formula	space group	case	experiment	functional	remark	result
Sn$_2$PbS$_2$Se(110) surface	Cmc2$_1$	5.7 Å film	-	GGA-PBEsol	-	electron affinity 3.25 eV
TiTe$_2$	P6$_3$mc	2D sheet, 3 layers	TiTe2 (1T-CdI2 type, P-3m1): work function = 5.5 eV ((001) face, very-low-energy electron diffraction)	LDA	-	work function 5.11 eV
Ta2IrAl3	P63/mmc	(10-10) surface, 13.3 Å film	-	r²SCAN	-	density of states within about 0.2 eV of the Fermi level 0.465 states/eV per atom
Y6CoSn2	P31m	Al substituting for Sn, 1 in 6	-	SevenNet-l3i5 (machine-learned potential)	-	substitution energy 0.94 eV
Zn$_3$Au$_2$(11$\bar{2}$0) surface	P$\bar{3}$m1	8.6 Å film	-	GGA-PBEsol	-	surface energy 0.97 J/m²
Mg$_4$SiGeO$_8$	Pmc2$_1$	-	-	BLYP+D3(BJ)	doubtful: it includes the strain energy of another functional's geometry	energy of mixing from Mg2SiO4 and Mg2GeO4 in the Pnma structure 4.712 meV/atom
Nb2W2Mo	Fmm2	(110) surface, 9.1 Å film	-	HISS	-	density of states within about 0.2 eV of the Fermi level 0.584 states/eV per atom
MnNaRb$_2$F$_6$(100) surface	I4/mmm	8.8 Å film	-	r²SCAN	-	surface energy 0.46 J/m²
Mg$_3$Ba	Fm$\bar{3}$m	-	-	vdW-DF-cx	doubtful: it includes the strain energy of another functional's geometry	formation energy -0.08 eV per atom
TaHf$_2$Se$_4$Te$_2$	C2/m	-	-	PET-OMat-S (machine-learned potential)	doubtful: it includes the strain energy of another functional's geometry	formation energy -0.96 eV per atom
ZrHf$_2$Al$_4$C$_6$	R$\bar{3}$m	H$_\text{i}^{0}$, 52-atom cell	-	HSE	-	density of states within about 0.4 eV of the Fermi level 0.062 states/eV per atom
SnPtTa$_6$	Pm$\bar{3}$	-	-	MS1	-	density of states within about 0.4 eV of the Fermi level 1.071 states/eV per atom
CuTiHf$_5$Te$_2$	Amm2	-	-	r2SCAN+SOC	-	density of states within about 0.4 eV of the Fermi level 0.571 states/eV per atom
CuSiO3	Pmma	Sb substituting for Cu, 1 in 8	-	optB86b-vdW+U	not the ground state	net spin moment of the cell 6 μB; largest spin moment on one atom 0.775 μB
Hf$_2$LaNaO$_6$	Imm2	Zr$_\text{Hf}$, 1 in 8	-	r²SCAN	-	lattice constant a 5.772 Å; lattice constant b 8.051 Å; lattice constant c 5.725 Å; mean distance from the doped site to its 6 nearest neighbours 2.093 Å; change in volume per atom 0.235 %
MnTe$_2$S$_6$	C2/m	Mn$_\text{Te}^{0}$, 27-atom cell	-	rVV10	-	net spin moment of the cell 12 μB; largest spin moment on one atom 2.878 μB
Pb$_2$MgSe$_3$	P$\bar{3}$m1	Br$_\text{Se}$ (site 3 of 4), 1 in 18	-	SOGGA	doubtful: it includes the strain energy of another functional's geometry	substitution energy -0.07 eV
Nb$_4$Ta$_4$AsP$_7$	Cm	V$_\text{Nb}^{0}$ (site 4 of 4), 32-atom cell, from the pure elements	-	LDA	doubtful: it includes the strain energy of another functional's geometry	formation energy 4.89 eV
CuBC$_4$N$_4$	P$\bar{4}$3m	Al$_\text{Cu}$, 1 in 4	-	r²SCAN	-	lattice constant a 5.362 Å; mean distance from the doped site to its 4 nearest neighbours 1.828 Å; change in volume per atom -1.315 %
Ti2AgCuAl2	Amm2	neutral Ag vacancy (12-fold site), 36-atom cell	-	HISS	-	density of states within about 0.4 eV of the Fermi level 0.332 states/eV per atom; spin polarisation near the Fermi level 0.89 %; net spin moment of the cell 19.75 μB; largest spin moment on one atom 1.555 μB
MnGe2	I4/mcm	Co substituting for Mn, 1 in 8	-	LDA	doubtful: the result may owe much to the strain of another method's geometry	net spin moment of the cell 11.65 μB; largest spin moment on one atom 2.517 μB
CaP$_3$(100) surface	C2/m	7.9 Å film	-	r²SCAN	doubtful: the gap is so narrow that the bands may be crossed or inverted	calculated smallest direct gap 0.107 eV
InGeTe$_3$(100) surface	P2$_1$/m	11.1 Å film	-	LDA	-	density of states within about 0.2 eV of the Fermi level 0.417 states/eV per atom
SnMgGeO$_3$	Cm	-	-	r²SCAN	-	density 4.610 g/cm³; mean distance to the nearest neighbour 2.033 Å; lattice constant a 9.564 Å; lattice constant b 5.290 Å; lattice constant c 8.084 Å; β of the conventional cell 111.8 °